Task: estimate the G0W0 with spin-orbit coupling result for sodium thallium gallium fluoride (NaTl2GaF6) (Fm-3m, No. 225).
Answer: calculated VBM–CBM gap 7.15 eV

Task: estimate the DFT-HSE06 result for strontium tetraborate (SrB4O7) (Pmn2_1, No. 31).
Answer: calculated VBM–CBM gap 9.18 eV
As measured, it has an optical gap of 10.33 eV (orthorhombic Pmn21, optical absorption edge).

Q: What does DFT-HSE06 give for Pb2Bi2Te4S (P-3m1)?
A: The calculated VBM–CBM gap is 0.96 eV.

Task: estimate the DFT-r2SCAN result for TcRhSi2 (P21).
Answer: calculated VBM–CBM gap 0.00 eV

Task: estimate the r²SCAN+rVV10 result for lithium holmium tetrafluoride (LiHoF4) (Cmmm, No. 65) (remark: 4f levels left out).
Answer: calculated VBM–CBM gap 6.87 eV

Task: estimate the DFT-r2SCAN result for ordered W0.5Mo0.5CrRh3 (P2_1/m, No. 11).
Answer: calculated VBM–CBM gap 0.00 eV

Q: What does DFT-r2SCAN give for Li4SiO4 (P-421c)?
A: The calculated VBM–CBM gap is 6.08 eV.

Task: estimate the DFT-HSE06 result for barium lanthanum niobium oxide (Ba2LaNbO6) (C2/m, No. 12).
Answer: calculated VBM–CBM gap 4.62 eV

Task: estimate the DFT-HSE06 result for lithium potassium tungstate (KLiWO4) (P6_3, No. 173).
Answer: calculated VBM–CBM gap 6.15 eV

Q: What does DFT-HSE06 give for Mg4SnP4 (P-43m)?
A: The calculated VBM–CBM gap is 0.00 eV.

Task: estimate the DFT-HSE06 result for intermetallic CsHgPb (I-4, No. 82).
Answer: calculated VBM–CBM gap 0.38 eV

Task: estimate the DFT-HSE06 result for thallium lutetium yttrium chloride (TlLuYCl7) (R3, No. 146).
Answer: calculated VBM–CBM gap 5.45 eV

Q: What does DFT-r2SCAN give for cuprous cyanide (CuCN) (P6_3mc, No. 186)?
A: The calculated VBM–CBM gap is 1.64 eV.

Q: What does DFT-PBE give for ordered Cs3GdI2.5Cl3.5 (P1, No. 1)?
A: The calculated VBM–CBM gap is 1.98 eV.

Task: estimate the DD-r²SCANH with spin-orbit coupling result for thallium strontium vanadium oxide (TlSr2VO6) (P2_1/c, No. 14).
Answer: calculated VBM–CBM gap 2.73 eV

Task: estimate the DFT-r2SCAN result for rhenium osmium carbide (Re5OsC2) (P-3m1, No. 164).
Answer: calculated VBM–CBM gap 0.00 eV